First-principles data

the learned potential PET-MAD (at r²SCAN's structures) gives CsMgCd (space group I$\bar{4}$2m, No. 121) an E$_f$ (MLIP) of 0.082 eV atom⁻¹, a ML-potential energy difference with respect to the mixture or the alternative candidate of 155 meV/atom and a MLIP pressure at the DFT cell of -0.2 GPa. DFT-r2SCAN predicts that Tl$_4$SiO$_4$ (thallium orthosilicate) (space group P$\bar{3}$, No. 147) has a formation enthalpy of -1.47 eV atom⁻¹. DFT-r2SCAN predicts that Sr$_2$Mn$_2$NiSb$_4$ (space group P4mm, No. 99) has an atomic volume of 25.3 Å³/atom. DFT-PBE gives HfTa$_3$Ge$_2$ (space group P4mm, No. 99) a magnetic moment of 0.00 μ_B/atom. DFT-PBEsol gives CoB (cobalt monoboride) (space group Pnma, No. 62) (compare: elements) a V$_0$ (PBEsol) of 7.52 Å³/atom and an E$_{form}$ at the PBEsol level of -0.481 eV atom⁻¹. When it is measured, the volume is 7.86 Å³/atom (diffraction). r²SCAN+U with independent particles and r²SCAN+U's gap, where absorption reaches 1 per μm predicts that NaFeO$_2$ (sodium ferrite) (space group Fd$\bar{3}$m, No. 227) (gap: own, wavelength: 589, thickness: 500) (remark: by direct transitions alone, 0.22 eV above the indirect gap) has a photon energy at α = 1 × 10⁴ cm⁻¹ of 2.19 eV. r²SCAN+rVV10 gives Bi$_2$MnSe$_4$ (manganese bismuth selenide) (space group C2/m, No. 12) a formation enthalpy of -0.58 eV atom⁻¹. DFT-r2SCAN gives double perovskite Ca$_2$FeSbO$_6$ a largest local moment of 3.92 Bohr magnetons, a magnetic polarization J of 0.00 T and an E(lowest non-FM order) − E(FM) of -36 meV per magnetic atom. DFT-r2SCAN predicts that Ba$_2$Bi (space group I4/mmm, No. 139) has a magnetic moment of 0.00 μ_B/atom. DFT-r2SCAN gives Li$_4$CaO$_3$ (space group R$\bar{3}$m, No. 166) an atomic volume of 9.5 Å³/atom. DFT-r2SCAN predicts that Na2IrP (space group P4/nmm) has a modulus of elasticity in shear of 23 GPa and an elastic modulus (E) of 53 GPa. DFT-r2SCAN predicts that TiCo$_2$Zn (space group Fm$\bar{3}$m, No. 225) has a formation enthalpy of -0.29 eV atom⁻¹.